Computed values

Compound & Symmetry & Case & measured & Method & Remark & Result \\
\hline
CdMgS2 & P3m1 & biaxially strained by +2% in the (10-10) plane & - & B3PW91 & - & computed smallest direct gap 3.185 eV \\
Ge3Si & P21/m & -1% biaxial strain in the (001) plane & - & HSE06 & - & computed band gap 0.49 eV \\
Rb3N & Pm-3m & - & - & PBEsol & - & density of states within about 0.2 eV of the Fermi level 1.410 states/eV per atom; mean Fermi velocity 1.757 10⁵ m/s; shear modulus (Hill average) 2.73 GPa; Young's modulus (Hill average) 7.44 GPa; elastic constant C11 11.91 GPa; elastic constant C12 7.78 GPa \\
AmRbO2F2 & R-3m & +2.25% biaxial (11-20) strain at constant perpendicular cell length & - & HSE06 & - & largest spin moment on one atom 3.526 μB \\
h-W2N3 & - & - & a = 2.89, c = 15.286 Å & r2SCAN+D3(BJ) & - & lattice constant a 2.888 Å; lattice constant c 15.39 Å; density 12.24 g/cm³; mean distance to the nearest neighbour 2.045 Å; shortest distance from W to its first shell of neighbours 2.002 Å; longest distance from W to its first shell of neighbours 2.215 Å \\
YNaRbCsCl6 & F-43m & biaxially strained by -1.6% in the (001) plane & - & PBEsol & - & mean electron effective mass 1.30 electron masses \\
Mo10B4AsP & I422 & [100] axis strained uniaxially by -2% & - & PBEsol & - & volume 12.3 Å³ per atom \\
Sb2Te3 & I41md & - & Sb2Te3 (trigonal, R-3m): refractive index = 9 & v2-sregTM & - & reflectance at 589 nm 57.09 %; refractive index at 589 nm 4.811; extinction coefficient at 589 nm 3.329; refractive index at 193 nm 1.002; extinction coefficient at 193 nm 1.777 \\
LaY2RhPd2Al3 & Amm2 & - & - & PBEsol & - & volume 19.8 Å³ per atom \\
hematite (Fe2O3) & - & +3.38% shear, axes [11-20] and [0001] & unstrained Fe2O3 (hematite, R-3c): band gap = 2.2 eV (direct) & HSE06 & - & computed band gap 2.18 eV \\
GaInNAs & Pm & - & - & LDA & - & density of states within about 0.4 eV of the Fermi level 0.140 states/eV per atom \\
ZnCo2W & P4/mmm & -2.4% biaxial (001) strain at constant perpendicular cell length & - & SevenNet-l3i5 (machine-learned potential) & doubtful: it relaxed to a cell whose proportions differ from the given one's by over 8% & energy relative to the unstrained cell 34.09 meV/atom; mean in-plane stress, positive in tension -19.49 GPa \\
tetragonal scheelite VBiO4 & - & biaxially strained by +0.8% in the (001) plane & - & SevenNet-l3i5 (machine-learned potential) & - & energy relative to the unstrained cell 0.973 meV/atom; mean in-plane stress, positive in tension 1.467 GPa \\
CsRb3P2I10 & Pmm2 & - & - & PBEsol & - & mean electronic relative permittivity 4.771; long-wavelength refractive index (mean over directions) 2.184 \\
Co4YBaP4 & P4/mmm & at 3 gigapascals & - & HSE06 & - & computed band gap 0.00 eV \\
HfNi2BaO6 & R-3c & - & - & PBE+U & - & volume 15.0 Å³ per atom \\